According to r2SCAN, NdZnAsO (P4/nmm) has a volume of 18.4 Å^3/atom.
At the r2SCAN level, the La12Ni6Ga (211) surface (Im-3) (nonmagnetic calculation) shows a γ_surf of 0.87 J m-2.
According to PBEsol, PbCu2TeS2 (Cmc21) has a magnetization M of 0.00 Bohr magnetons per atom.
At the r2SCAN level, cubic perovskite strontium ferrate(IV) shows a largest site-resolved magnetic moment of 3.17 Bohr magnetons, a magnetization of 0.81 T, an absolute spin polarisation at the Fermi level of 9 % and an E(lowest non-FM order) − E(FM) of 7 meV per magnetic atom. Experimentally, it has an ordered moment of 2.7 μB (cubic perovskite, for Fe, 77 K, stoichiometric, helical order) and a saturation moment per atom of 0.7 μB (in a saturating field, 4 K, pulsed-field magnetization along [111]).
According to r2SCAN, the (21-34) surface of NaInS2 (R-3m) has a γ_surf of 0.49 J m-2.
At the r2SCAN level, GaSiO3 (C2/c) (nonmagnetic calculation) shows a B_0 of 131 GPa.
According to r2SCAN+U, A-site-ordered perovskite YCu3Mn4O12 (Im-3) has a D_calc of 6.00 g cm⁻³, an energy relative to competing phases of 6 meV/atom and a DOS at the Fermi level of 0.14 per eV per atom.
At the r2SCAN level, DyThNi4 (Pmmm) shows a shear modulus G of 17 GPa and an E of 47 GPa.
At the HSE06 level, PbFCl-type barium hydride bromide shows a calculated band gap E_g of 4.18 eV.
According to r2SCAN, VTc2Ge (Fm-3m) has a volume of 13.7 Å^3/atom.
At the r2SCAN+rVV10 level, K3Ag3Bi2 (R-3m) shows a volume of 31.0 Å^3/atom.
According to r2SCAN+U, Li5Fe7O12 (C2) has a volume of 9.1 Å^3/atom.
According to r2SCAN, V6CoNi (Pm-3) has a D_calc of 7.11 g cm⁻³, an energy relative to competing phases of 3 meV/atom, a cohesive energy (E_coh) of 4.84 eV/atom and a DOS at the Fermi level of 0.98 per eV per atom.
At the r2SCAN level, CaCu3Rh4O12 (Im-3) shows a D_calc of 6.87 g cm⁻³, an energy relative to competing phases of 9 meV/atom, a cohesive energy (E_coh) of 4.61 eV/atom and a DOS at the Fermi level of 0.49 per eV per atom.
At the r2SCAN+U level, the orthorhombic perovskite TbRhO3 (121) surface (remark: 4f levels left out) shows an E_vac − E_VBM of 5.12 eV.
At the r2SCAN level, In2Ti2O7 (C2/m) shows a magnetization M of 0.00 Bohr magnetons per atom.
According to r2SCAN, at 300 K with vibrations, B1 yttrium monoantimonide has a r2SCAN volume at room temperature including vibrational effects of 30.22 Å^3/atom. In the lab, it shows a volume of 29.28 Å³/atom (diffraction).
At the AFQMC on cohesion (against r2SCAN) level, Ag2ZrTeO6 (R3) shows a cohesive energy correction ΔE_coh from AFQMC of 0.01 eV/atom.
According to r2SCAN, the (107) surface of Ti3Pd2 (I4/mmm) has a γ_surf of 1.89 J m-2.
According to r2SCAN, the Co3Ga2Sn2 (103) surface (Immm) has a work function of 4.26 eV.
According to r2SCAN+rVV10, KSc2F7 (Cmmm) has a B_0 of 85 GPa.
At the r2SCAN level, CaMnGe (P4/nmm) shows a D_calc of 4.34 g cm⁻³, an energy relative to competing phases of -93 meV/atom and a cohesive energy (E_coh) of 3.68 eV/atom.
At the r2SCAN level, the (011) surface of Cu2CdGeTe2Se2 (Fmm2) shows a γ_surf of 0.39 J m-2.
According to r2SCAN, Co2Si (dicobalt silicide) (Pnma) has a B_0 of 235 GPa.
At the r2SCAN level, Cu3ScSe3 (R-3) shows an E_f of -0.78 eV/atom.
At the r2SCAN level, GaHf3N2 (P63/mmc) shows a D_calc of 12.44 g cm⁻³, an energy relative to competing phases of 52 meV/atom, a cohesive energy (E_coh) of 6.68 eV/atom and a DOS at the Fermi level of 0.36 per eV per atom.
According to r2SCAN, ScNiP (Pnma) has a calculated band gap E_g of 0.00 eV.
According to r2SCAN, CsCu4S3 (P4/mmm) has a magnetization M of 0.00 Bohr magnetons per atom.
According to r2SCAN, Al2Ge2O7 (C2/c) has a B_0 of 121 GPa.
At the r2SCAN level, Ti3NbC4 (Pm-3m) shows a magnetization M of 0.00 Bohr magnetons per atom.
At the r2SCAN level, the Mn12Ge5 (110) surface (I4/m) shows a γ_surf of 1.29 J m-2.
According to diffusion Monte Carlo on cohesion (with LDA's fixed nodes), ScAlCO (P63mc) has an E_coh (DMC) of 6.42 eV/atom.